Computed values

GaHgMn$_2$ (P4/mmm) / WC / calculated band gap: 0.00 eV
Sc$_6$SeTe$_8$ (P3m1) / revPBE0 / calculated band gap: 1.81 eV
HfY$_3$O (Pm$\bar{3}$m) / HSE / calculated band gap: 0.00 eV
copper aluminium disulphide (Pmn2$_1$) / GGA-PBEsol / calculated band gap: 0.36 eV [experiment: CuAlS2 (chalcopyrite, I-42d): band gap 3.49 eV]
Ge$_6$SnSi$_3$C$_6$ (Pm), +2% (001) biaxial strain, out-of-plane dimension fixed / r2SCAN0 / calculated band gap: 1.52 eV
Au$_5$FCl$_4$ (I4/mmm) / mBJ / calculated band gap: 1.48 eV
Ba3Lu2Se6 (I4/mmm) / DD-PBE0 / calculated band gap: 2.13 eV
Ag$_6$Ni (R$\bar{3}$m), lattice parameters set to PdAg$_6$ values / OFR2 / calculated band gap: 0.00 eV
HfCs$_2$Br$_5$I (I4mm), +2% biaxial strain parallel to (110) / HSE / calculated band gap: 3.87 eV
Co$_2$BaF$_6$ (P$\bar{3}$1m) / rSCAN (remark: doubtful: the run may have ended in a false, metastable or unconverged electronic or spin state) / calculated band gap: 0.00 eV
Pb$_2$Mn$_2$Ba (I4/mmm) / GGA-PBEsol / calculated band gap: 0.00 eV
monoclinic Cu$_2$SiS$_3$ / DD-RSH-CAM / calculated band gap: 3.03 eV [experiment: band gap 2.56 eV (powder)]
C$_8$H$_2$Cl$_4$O$_4$ (C2/m) / HSE06+D3(BJ) / calculated band gap: 4.51 eV
Bi$_2$CuNaO$_2$S$_2$ (P$\bar{4}$m2) / GW (G0W0 from r2SCAN) / calculated band gap: 1.37 eV
Co$_7$Ta$_2$ (C2/m) / HSE / calculated band gap: 0.00 eV
WMoV$_2$S$_8$ (Pmm2), lattice parameters set to Ta$_2$MoWS$_8$ values / HSE06+D3(BJ) / calculated band gap: 0.00 eV
SbCl5 (P21/c) / rVV10 / calculated band gap: 1.22 eV
cubic nitrogen(IV) oxide / r²SCAN / calculated band gap: 3.09 eV
Fe2CoAlC (P4/mmm), at 6 GPa / HSE / calculated band gap: 0.00 eV
ScYLa$_2$O$_6$ (P2$_1$/c), +1.6% (001) biaxial strain, out-of-plane dimension fixed / HSE / calculated band gap: 6.05 eV
CuAu-type copper indium disulfide / evGW0@r2SCAN / calculated band gap: 0.55 eV [experiment: CuInS2 (I-42d): band gap 1.5 eV (optical absorption and thermoreflectance)]
TaW2Ti4Cu2 (C2/m) / HSE / calculated band gap: 0.00 eV
RuFeK$_2$O$_6$ (R3m) / OFR2 / calculated band gap: 0.00 eV
monoclinic Rb4TeSSe4 (Cm, no. 8), (100) in-plane biaxial strain of +0.8% / DD-RSH-CAM / calculated band gap: 2.31 eV